Lattice constant a: calculated and measured

### CeTiGe (P4/nmm)
| source | value | notes |
|---|---|---|
| DFT-PBEsol | 3.999 Å | calculated |
| lab | 4.128 Å | powder X-ray diffraction |
| lab | 4.143 Å | powder X-ray diffraction |

### cubic SrSi2
| source | value | notes |
|---|---|---|
| DFT-PBE | 6.556 Å | calculated |
| DFT-r2SCAN | 6.54 Å | calculated |
| DFT-PBEsol | 6.496 Å | calculated |
| lab | 6.535 Å | diffraction |

### half-Heusler DyPtBi
| source | value | notes |
|---|---|---|
| DFT-PBEsol | 6.664 Å | calculated |
| DFT-PBE | 6.779 Å | calculated |
| lab | 6.644 Å | single crystal |

### BaPdF4 (I4/mcm)
| source | value | notes |
|---|---|---|
| DFT-PBE | 6.275 Å | calculated |
| lab | 6.12 Å | KBrF4 type |